Compound, Space group, Case, Method, Remark, Result, experiment
NaBiO3, R3c, -, DFT (PBE), -, formation enthalpy -1.12 eV atom⁻¹, -
Ti₁₁MgSi₈, P4/m, -1.6% biaxial strain in the (001) plane, DFT (PBE), -, DOS within ~0.4 eV of E_F 0.750 states/eV per atom; total energy per atom referenced to zero strain 6.896 meV/atom; average in-plane stress (σ_xx + σ_yy)/2 (tensile > 0) -4.117 GPa, -
NaCl-type strontium sulphide, -, at 6 GPa, DFT (r2SCAN), -, atomic volume 25.2 Å³ per atom, SrS (Fm-3m) at ambient pressure: volume = 27.26 Å³/atom (diffraction)
MoWSe₄, -, "two-dimensional (2D) nanosheet, +3% biaxial strain in its plane", DFT (LDA), -, ionisation energy 5.62 eV, -
cubic perovskite caesium cadmium fluoride, -, -1% uniaxial strain along [110], DFT (PBEsol), without LO-TO splitting, highest phonon wavenumber at q = 0 (without LO–TO splitting) 389 1/cm, -
GeSi7, C2/m, -0.75% biaxial strain in the (010) plane, DFT (r2SCAN), -, atomic volume 20.2 Å³ per atom, -
PbFe₂Er₅, I4/mcm, -, DFT (PBE), -, formation enthalpy -0.18 eV atom⁻¹, -
Al₂GaP₃, P3m1, -, PET-OMAD-S+D3(BJ) (machine-learned potential), -, atomic volume 19.8 Å³ per atom, -
niobium monophosphide (NbP), I4₁md, +1.5% biaxial strain in the (110) plane, DFT (PBE), -, total energy per atom referenced to zero strain 8.813 meV/atom; average in-plane stress (σ_xx + σ_yy)/2 (tensile > 0) 5.987 GPa, -
InAlN2, P3m1, -, DFT (LDA), -, electron effective mass m* 0.15 mₑ, -
MoWS₄, -, "two-dimensional (2D) nanosheet, +4% biaxial strain in its plane", DFT (LDA), -, ionisation energy 5.87 eV, -
GdCu5, P6/mmm, -, SevenNet-l3i5 (machine-learned potential), -, atomic volume 15.1 Å³ per atom, volume = 15.02 Å³/atom (diffraction)
Si₄C, Cm, +0.5% biaxial strain in the (0001) plane, DFT (PBEsol), -, atomic volume 15.8 Å³ per atom, -
La3ScO6, P3m1, -, AM05, -, calculated energy band gap 3.44 eV, -
Zr₂SrBaO₆, Pmm2, +1.5% biaxial strain in the (001) plane, DFT (r2SCAN), -, cell length a 4.238 Å; unit cell dimension b 8.475 Å; lattice constant c 4.146 Å; D_calc 5.612 g/cm³; mean NN distance 2.257 Å; maximum first-shell O–neighbour separation r_max 2.149 Å, -
B1-molybdenum mononitride, Fm3̄m, -, DFT (PBEsol), -, D_calc 9.222 g/cm³; mean NN distance 2.147 Å; cell length a 4.294 Å; average nearest-neighbor distance at the 6-coordinate Mo site 2.147 Å, "MoN (B1 (rock-salt), Fm-3m): a = 4.21 Å (polycrystalline sputtered film, stoichiometric, X-ray diffraction); MoN (hexagonal): density = 9.18 g/cm³ (theoretical density)"
MoWSe₂Te₂, P6̄m2, +0.75% biaxial strain in the (0001) plane, r2SCAN+D3(BJ), -, electron effective mass m* 0.62 mₑ, -
AgRbF₃, Pm3̄m, started as I4/mcm, WC, doubtful: it includes the strain energy of another functional's geometry, ΔE relative to Pm3̄m -0.65 meV/atom, -
NiCoSi₄, R3̄m, -, SevenNet-l3i5 (machine-learned potential), -, atomic volume 13.0 Å³ per atom, -
SnGe, Fmmm, +0.75% shear strain between [010] and [100], PET-OMAD-S (machine-learned potential), -, total energy per atom referenced to zero strain 0.100 meV/atom; shear stress component 0.185 GPa, -
Ta₂LuLaO₈, C2, "-3.6% biaxial strain in the (100) plane, other dimensions held", r2SCAN+rVV10, -, electron effective mass m* 1.62 mₑ, -
rock-salt zinc(II) sulfide, -, -, DFT (PBE), doubtful, DOS within ~0.2 eV of E_F 0.119 states/eV per atom, -
NiPdRu₂Si₄, Pm, -, DFT (PBE), -, atomic volume 13.7 Å³ per atom, -
Sn₂Cu₁₂SiGe, Fmm2, -3% biaxial strain in the (010) plane, DFT (PBE), -, DOS within ~0.4 eV of E_F 0.255 states/eV per atom; average in-plane stress (σ_xx + σ_yy)/2 (tensile > 0) -3.904 GPa, -
ZrTi3O8, Cm, -3% biaxial strain in the (100) plane, GFN1-xTB (tight binding), -, calculated energy band gap 2.04 eV, -
SnAgNa₂, P6₃/mmc, -, PET-MAD-S 1.6 (machine-learned potential), -, atomic volume 25.7 Å³ per atom, -
hexagonal WO3, P6/mmm, -, DFT (PBE), -, D_calc 6.293 g/cm³; mean NN distance 1.915 Å; cell length a 7.442 Å; lattice constant c 3.826 Å; closest interatomic contact involving tungsten 1.913 Å, "a = 7.298, c = 3.899 Å (diffraction); WO3 (monoclinic, P21/c): density = 7.2 g/cm³"
hafnium zirconate (HfZrO₄), Cmmm, -, DFT (PBE), -, harmonic mean of the directional hole effective masses 2.012 mₑ, -
HfZrNbS6, P3m1, +2.4% shear strain between [1-100] and [11-20], DFT (LDA), -, calculated energy band gap 0.00 eV, -
SnC, P63mc, started as P63mc (form 2), DFT (PBE), -, ΔE relative to R3m -1.02 meV/atom, -
PtGeSb2Te5, P3m1, "+1.5% biaxial strain in the (0001) plane, other dimensions held", DFT (LDA), -, DOS within ~0.2 eV of E_F 0.702 states/eV per atom, -
Hg₂SrAs₂, P3̄m1, -, PET-OMAD-S (machine-learned potential), -, wavenumber of the lowest-lying optical phonon at the Brillouin zone centre (negative if imaginary) 40.63 1/cm, -